{"compound": "CsSbS2", "space_group": "#14", "system": "using the r2SCAN-rVV10 relaxed structure", "method": "CAM-B3LYP", "computed bandgap energy [eV]": 5.29}
{"compound": "iridium antimonide IrSb3", "space_group": "#204", "method": "vdW-DF3-opt2", "mean atomic volume [A^3/atom]": 25.6, "experiment": "volume = 24.76 Å³/atom (diffraction)"}
{"compound": "nickel chromium oxide NiCr2O4", "space_group": "#227", "method": "LDA", "rigidity modulus μ of the isotropic aggregate [GPa]": 43.9, "E_iso [GPa]": 123, "isotropic Poisson ratio ν": 0.406, "C11 [GPa]": 264, "C12 [GPa]": 195, "C13 [GPa]": 195, "experiment": "C11 = 252 GPa (spinel), C12 = 140 GPa (spinel)"}
{"compound": "marcasite-type RuP2", "method": "LAK", "cell length a [Å]": 5.143, "b [Å]": 5.961, "lattice parameter c [Å]": 2.925, "experiment": "a = 5.117, b = 5.891, c = 2.871 Å (diffraction, on the paper's own axes)"}
{"compound": "MnSO4", "space_group": "Cmcm", "method": "PBE0", "remark": "in its own antiferromagnetic order", "magnetic moment per atom [μB per atom]": 0.00}
{"compound": "perovskite KZnF3", "space_group": "Pm-3m", "system": "on the r2SCAN structure", "method": "HSE06", "remark": "on the structure from r²SCAN, of the electrons alone, at long wavelengths", "optical refractive index": 1.48, "birefringence magnitude": 0.000, "experiment": "refractive index = 1.53 (at 589 nm)"}
{"compound": "thallium niobium sulfide Tl4Nb2S11", "space_group": "#2", "method": "GGA-PBE", "mean atomic volume [A^3/atom]": 28.4, "experiment": "volume = 25.44 Å³/atom (diffraction)"}
{"compound": "SrMgSnSe4", "space_group": "Fdd2", "method": "PBE0", "computed direct band gap [eV]": 3.54}
{"compound": "cesium yttrium cadmium selenide CsYCdSe3", "space_group": "#63", "system": "using the r2SCAN-rVV10 relaxed structure", "method": "r2SCANh", "computed direct band gap [eV]": 3.28, "experiment": "optical gap = 2.54 eV (for light along the 11.1 Å axis, at an unstated temperature, by optical absorption, on a single crystal)"}
{"compound": "defect chalcopyrite In2CdTe4", "system": "using the r2SCAN-rVV10 relaxed structure", "method": "G0W0 from r2SCAN", "computed bandgap energy [eV]": 1.87, "experiment": "band gap = 1.15 eV (293 K, indirect, unpolarized, optical absorption)"}
{"compound": "B2 CsBr", "method": "vdW-DF3-opt2", "cell length a [Å]": 4.248, "experiment": "a = 4.296 Å (CsCl type)"}
{"compound": "strontium chromium oxide Sr3Cr2O8", "space_group": "#166", "method": "GGA-PBE", "magnetic moment per atom [μB per atom]": 0.15, "experiment": "Sr3Cr2O8 (monoclinic, orbitally ordered, C2/c): saturation moment per atom = 0.1515 μB (single crystal, in a saturating field, 1.5 K, pulsed high-field magnetisation)"}